Q: What does r²SCAN give for the (010) facet of GeCSi$_6$ (space group Cm) (7.3 Å film) (remark: doubtful: the gap is so narrow that the bands may be crossed or inverted)?
A: The calculated smallest direct gap is 0.244 eV.

Q: What does GGA-PBE give for the (11-20) facet of Zn$_2$SSe (space group P3m1) (5.9 Å film)?
A: The calculated smallest direct gap is 2.451 eV.

Measurements on bulk WMoSe4 (alloy, P63/mmc) find a smallest direct gap of 1.56 eV (optical absorption at room temperature).
Q: What does HSE06@PBE give for a sheet of WMoSe4 (space group Cc) (1 layer)?
A: The calculated smallest direct gap is 2.169 eV.

Q: What does revPBE give for B$_2$NP (space group P3m1)?
A: The calculated smallest direct gap is 1.038 eV.